{"compound": "orthorhombic HfMnB4", "space_group": "Pbam, No. 55", "system": "double counting: fixed, kelvin: 600", "method": "PBEsol+DMFT at 600 K with a fixed double counting", "magnetic ions' share of the states at the poorer edge of the gap by DMFT, taken as 0 if there is no gap or a wide band sets it [%]": 0.0}
{"compound": "hexagonal SrCoO3", "method": "r2SCAN", "magnetic moment [μB per atom]": 0.20, "expt.": "SrCoO3 (Pm-3m): net moment 0.5 μB/atom (on a bulk sample)"}
{"compound": "Hf2OsRhP2", "space_group": "P21/m", "system": "wavelength: 633, thickness: 10", "method": "r2SCAN, for the best-conducting or the mean polarisation", "energy of the lowest plasmon for the best-conducting or the mean polarisation [eV]": 22.22}
{"compound": "monoclinic RaMgAcTaO6", "space_group": "P21/m, No. 11", "method": "r2SCAN", "volume [Å³ per atom]": 13.7}
{"compound": "monoclinic NaTaS3", "space_group": "C2/m, No. 12", "method": "r2SCAN", "density [g/cm³]": 5.31, "cohesive energy [eV/atom]": 4.74}
{"compound": "hexagonal LaIr3B2", "space_group": "P6/mmm, No. 191", "method": "PBEsol", "density [g/cm³]": 14.95, "states at Fermi level [per eV per atom]": 0.35}
{"compound": "orthorhombic AgHfBS4", "space_group": "Cmcm, No. 63", "method": "r2SCAN", "magnetic moment [μB per atom]": 0.00}
{"compound": "rhombohedral TlYSe2", "space_group": "R-3m, No. 166", "method": "r2SCAN with spin-orbit coupling", "spin splitting at the valence edge in r2SCAN [meV]": 0.000, "Rashba coefficient of the valence edge in r2SCAN [eV Å]": 0.00, "spin splitting at the conduction edge in r2SCAN [meV]": 0.000, "Rashba coefficient of the conduction edge in r2SCAN [eV Å]": 0.00, "valley splitting of the valence edge in r2SCAN [meV]": 0.000}
{"compound": "rhombohedral ordered Na1.6Li0.4O", "space_group": "R-3m, No. 166", "method": "r2SCAN", "formation energy [eV per atom]": -1.44}
{"compound": "LiMn2VO6", "space_group": "R3", "method": "r2SCAN+U", "largest atomic moment [μB]": 2.92, "magnetisation [T]": 0.99, "lead of parallel spins over the best other order [meV per magnetic atom]": 33}
{"compound": "LaCu4Mn3O12", "space_group": "R-3", "method": "PBE", "formation energy [eV per atom]": -1.41}
{"compound": "Mg3Fe2H14", "space_group": "P-4", "method": "r2SCAN", "density [g/cm³]": 2.48, "energy above competing phases [meV/atom]": 65, "cohesive energy [eV/atom]": 2.64}
{"compound": "tetragonal Re11Pd2Al7", "space_group": "P4/mmm, No. 123", "method": "PBE", "volume [Å³ per atom]": 14.4}
{"compound": "orthorhombic Sr3Mn2O8", "space_group": "Imm2, No. 44", "method": "r2SCAN+U", "formation energy [eV per atom]": -2.38}
{"compound": "RbAlMo2O8", "space_group": "P-3m1", "method": "PBEsol", "volume [Å³ per atom]": 16.7}
{"compound": "cubic Ba4Cu3ZrO9", "space_group": "Pm-3n, No. 223", "method": "r2SCAN", "volume [Å³ per atom]": 15.0}
{"compound": "triclinic NiS4", "space_group": "P-1, No. 2", "method": "r2SCAN+rVV10", "magnetic moment [μB per atom]": 0.00}
{"compound": "tetragonal Tl2CdF4", "space_group": "I4/mmm, No. 139", "method": "DD-RSH-CAM with spin-orbit coupling", "computed excess of the least direct gap over the band gap by DD-RSH-CAM [eV]": 0.12}
{"compound": "orthorhombic RhGeAs", "space_group": "Pmn21, No. 31", "method": "r2SCAN+rVV10", "magnetic moment [μB per atom]": 0.00}
{"compound": "cubic Yb3PbB", "space_group": "Pm-3m, No. 221", "method": "r2SCAN", "volume [Å³ per atom]": 25.1}
{"compound": "triclinic PtSnBr6Cl2", "space_group": "P1, No. 1", "method": "vdW-DF-cx", "formation energy [eV per atom]": -0.52}
{"compound": "orthorhombic EuPtIn", "space_group": "Pnma, No. 62", "method": "r2SCAN", "bulk modulus [GPa]": 81}
{"compound": "Cu2ZnO3", "space_group": "I-4m2", "method": "r2SCAN", "volume [Å³ per atom]": 11.2}
{"compound": "rhombohedral RbInSe2", "space_group": "R-3m, No. 166", "method": "r2SCAN+rVV10", "volume [Å³ per atom]": 28.4, "expt.": "RbInSe2 (C2/c): volume 32.77 Å³/atom (diffraction)"}
{"compound": "tetragonal Mg2VF6", "space_group": "P42/mnm, No. 136", "method": "r2SCAN", "remark": "the magnetic order is undecided", "largest atomic moment [μB]": 2.26, "magnetisation [T]": 0.34, "lead of parallel spins over the best other order [meV per magnetic atom]": 0.0}
{"compound": "tetragonal NeCoF3", "space_group": "P4/mbm, No. 127", "method": "r2SCAN+U", "magnetic moment [μB per atom]": 0.00}
{"compound": "monoclinic CH3BF2", "space_group": "P21/m, No. 11", "method": "HSE06", "computed least direct gap [eV]": 9.05}
{"compound": "monoclinic TlNO2", "space_group": "C2/c, No. 15", "method": "r2SCAN", "magnetic moment [μB per atom]": 0.00}
{"compound": "cubic LuY3H4", "space_group": "Fm-3m, No. 225", "method": "r2SCAN", "volume [Å³ per atom]": 16.7}
{"compound": "monoclinic VCl5", "space_group": "C2/m, No. 12", "method": "r2SCAN+D4", "volume [Å³ per atom]": 24.4}
{"compound": "orthorhombic MnCoNi2B4", "space_group": "Pmm2, No. 25", "method": "r2SCAN", "volume [Å³ per atom]": 8.0}
{"compound": "trigonal PtAs2O6", "space_group": "P-31m, No. 162", "method": "r2SCAN", "density [g/cm³]": 7.57, "energy above competing phases [meV/atom]": 114, "cohesive energy [eV/atom]": 4.10}